Calculated properties

Task: estimate the PBEsol result for rhombohedral Mn3Cr5Fe3Si5 [R3m, No. 160] (remark: doubtful: the cells may be in different spin or electronic states, so their differences needn't come from the stated change).
Answer: density of electronic states g(E) within roughly 0.4 eV on either side of the Fermi level 0.893 states/eV per atom

Q: What does r2SCAN give for trigonal Ni4Cu5Sn3 [P3m1, No. 156] (under biaxial strain of -0.5% in the (11-20) plane)?
A: The density of electronic states g(E) within roughly 0.4 eV on either side of the Fermi level is 0.447 states/eV per atom, the strain energy is 0.490 meV per atom and the mean biaxial stress (tension positive) is -1.211 GPa.

Task: estimate the r2SCAN result for trigonal TaMoCN [P3m1, No. 156] (P3m1 atomic arrangement with 19% mixed pairs).
Answer: density of electronic states g(E) within roughly 0.4 eV on either side of the Fermi level 0.375 states/eV per atom and configurational energy relative to the ordered P3m1 structure containing 12% unlike pairs 11.80 meV per atom

Task: estimate the r2SCAN result for monoclinic La6PAs5 [C2/m, No. 12] (+4.5% shear deformation between [001] and [010]).
Answer: density of electronic states g(E) within roughly 0.4 eV on either side of the Fermi level 0.088 states/eV per atom, strain energy 8.329 meV per atom and shear stress 2.007 GPa

Q: What does PBEsol give for trigonal Fe2Sn [P-3m1, No. 164] (ferromagnetic (11-20) sheets with alternating magnetization)?
A: The density of electronic states g(E) within roughly 0.4 eV on either side of the Fermi level is 1.190 states/eV per atom, the maximum local spin moment is 2.569 μ_B and the energy relative to the ferromagnetically initialized state is 74.20 meV per Fe atom.

Q: What does MVS give for hexagonal Nb3InO9 [P6mm, No. 183] (same cell size and shape as W3InO9)?
A: The density of electronic states g(E) within roughly 0.4 eV on either side of the Fermi level is 0.363 states/eV per atom.

Task: estimate the r2SCAN+D3(BJ) result for monoclinic FeNb2S6 [Cc, No. 9].
Answer: density of electronic states g(E) within roughly 0.4 eV on either side of the Fermi level 0.279 states/eV per atom, near-EF spin polarization 6.40 %, maximum local spin moment 1.555 μ_B and configurational energy relative to the ordered Cm structure containing 67% unlike pairs 28.89 meV per atom

Task: estimate the LDA result for BaTiRuO6 [P-31m].
Answer: density of electronic states g(E) within roughly 0.4 eV on either side of the Fermi level 0.785 states/eV per atom

Task: estimate the PBEsol+SOC result for Mg2CuHg3O6 [C2/m].
Answer: density of electronic states g(E) within roughly 0.4 eV on either side of the Fermi level 0.243 states/eV per atom, maximum local spin moment 0.594 μ_B and magnitude of the largest atomic orbital magnetic moment 0.070 μ_B

Q: What does vdW-DF2 give for trigonal WMo2TaSe8 [P3m1, No. 156]?
A: The density of electronic states g(E) within roughly 0.4 eV on either side of the Fermi level is 0.249 states/eV per atom.

Q: What does LDA give for tetragonal Pu2InSi [P4/mmm, No. 123] (remark: not the ground state)?
A: The density of electronic states g(E) within roughly 0.4 eV on either side of the Fermi level is 2.295 states/eV per atom, the maximum phonon frequency at Γ (simulation cell) is 220.8 cm⁻¹ and the maximum local spin moment is 4.950 μ_B.

Task: estimate the HSE06 result for tetragonal CrZn3 [I4/mmm, No. 139] (ferromagnetic (100) sheets with alternating magnetization).
Answer: density of electronic states g(E) within roughly 0.4 eV on either side of the Fermi level 0.349 states/eV per atom and maximum local spin moment 3.732 μ_B

Q: What does r2SCAN give for monoclinic Rh2Pt4In7Sn [Pm, No. 6] (under uniaxial strain of -0.8% in the [100] direction)?
A: The density of electronic states g(E) within roughly 0.4 eV on either side of the Fermi level is 0.458 states/eV per atom, the strain energy is 0.183 meV per atom and the applied uniaxial stress (σ > 0 for tension) is -0.252 GPa.

Task: estimate the SOGGA11 result for monoclinic Ni6Cu2SnPb11 [Pm, No. 6].
Answer: density of electronic states g(E) within roughly 0.4 eV on either side of the Fermi level 0.517 states/eV per atom

Q: What does OFR2 give for trigonal In3AsSb2 [P-3m1, No. 164] (under uniaxial strain of +1.6% in the [0001] direction)?
A: The density of electronic states g(E) within roughly 0.4 eV on either side of the Fermi level is 0.529 states/eV per atom.

Q: What does vdW-DF2 give for pyrochlore Lu2V2O7 [Fd-3m]?
A: The density of electronic states g(E) within roughly 0.4 eV on either side of the Fermi level is 0.397 states/eV per atom, the near-EF spin polarization is 93.44 % and the maximum local spin moment is 0.965 μ_B.
Experiment gives Lu2V2O7 (Fd-3m) an ordered moment of 0.97 μB (powder, for V, 5 K, SQUID saturation moment per V).

Q: What does LDA give for monoclinic TaV2Rh3Ni6 [C2/m, No. 12] (under biaxial strain of +4.5% in the (100) plane)?
A: The density of electronic states g(E) within roughly 0.4 eV on either side of the Fermi level is 1.022 states/eV per atom.

Task: estimate the PBEsol result for tetragonal Pd3PtCu4 [P4/mmm, No. 123] (P4/mmm atomic arrangement with 33% mixed pairs).
Answer: density of electronic states g(E) within roughly 0.4 eV on either side of the Fermi level 1.127 states/eV per atom and energy relative to the Im-3m ordering 4.339 meV per atom

Q: What does optPBE-vdW give for Ba3FeSn2O9 [P-3m1] (+1.6% uniaxial strain along [11-20])?
A: The density of electronic states g(E) within roughly 0.4 eV on either side of the Fermi level is 0.142 states/eV per atom, the near-EF spin polarization is 36.61 %, the maximum local spin moment is 3.196 μ_B, the strain energy is 1.782 meV per atom and the applied uniaxial stress (σ > 0 for tension) is 2.804 GPa.

Task: estimate the PBEsol result for BaCuMnS3 [P21/m].
Answer: density of electronic states g(E) within roughly 0.4 eV on either side of the Fermi level 0.369 states/eV per atom, near-EF spin polarization 73.23 % and maximum local spin moment 3.583 μ_B

Task: estimate the HSE12s result for orthorhombic NbTa5Mo6 [Immm, No. 71] (pressure: 9 GPa).
Answer: density of electronic states g(E) within roughly 0.4 eV on either side of the Fermi level 0.619 states/eV per atom

Q: What does r2SCAN give for monoclinic V3NiO8 [Cm, No. 8]?
A: The density of electronic states g(E) within roughly 0.4 eV on either side of the Fermi level is 0.193 states/eV per atom, the near-EF spin polarization is 97.73 % and the maximum local spin moment is 1.460 μ_B.

Task: estimate the r2SCAN result for triclinic CaLa3Ni2Si2 [P1, No. 1].
Answer: density of electronic states g(E) within roughly 0.4 eV on either side of the Fermi level 0.673 states/eV per atom

Q: What does r2SCAN give for monoclinic SnHg2STe2 [C2/m, No. 12]?
A: The density of electronic states g(E) within roughly 0.4 eV on either side of the Fermi level is 0.289 states/eV per atom.

Q: What does PBEsol give for pyrochlore Y2V2O7 (under biaxial strain of +2.25% in the (111) plane)?
A: The density of electronic states g(E) within roughly 0.4 eV on either side of the Fermi level is 0.473 states/eV per atom, the near-EF spin polarization is 98.14 %, the maximum local spin moment is 0.892 μ_B, the strain energy is 10.86 meV per atom and the mean biaxial stress (tension positive) is 6.940 GPa.

Q: What does PBEsol give for monoclinic TaRuCu3Pt [Cc, No. 9]?
A: The density of electronic states g(E) within roughly 0.4 eV on either side of the Fermi level is 0.730 states/eV per atom and the energy relative to the R3m ordering is -9.133 meV per atom.

Q: What does r2SCAN give for orthorhombic TaPb2 [Fddd, No. 70]?
A: The density of electronic states g(E) within roughly 0.4 eV on either side of the Fermi level is 0.506 states/eV per atom.

Task: estimate the PBEsol result for tetragonal Cu9In2Ge [P4/mmm, No. 123] (under biaxial strain of -1% in the (110) plane).
Answer: density of electronic states g(E) within roughly 0.4 eV on either side of the Fermi level 0.303 states/eV per atom, strain energy 2.179 meV per atom and mean biaxial stress (tension positive) -2.430 GPa

Task: estimate the LDA result for NbPtAg3Pd [P1].
Answer: density of electronic states g(E) within roughly 0.4 eV on either side of the Fermi level 0.618 states/eV per atom

Q: What does TM give for hexagonal CaIr2In9 [P6/mmm, No. 191]?
A: The density of electronic states g(E) within roughly 0.4 eV on either side of the Fermi level is 0.309 states/eV per atom.

Q: What does PBEsol give for rhombohedral Zr7Ni6 [R-3m, No. 166]?
A: The density of electronic states g(E) within roughly 0.4 eV on either side of the Fermi level is 1.012 states/eV per atom.

Task: estimate the r2SCAN result for tetragonal CaTaNbRu3 [I4/mmm, No. 139].
Answer: density of electronic states g(E) within roughly 0.4 eV on either side of the Fermi level 0.530 states/eV per atom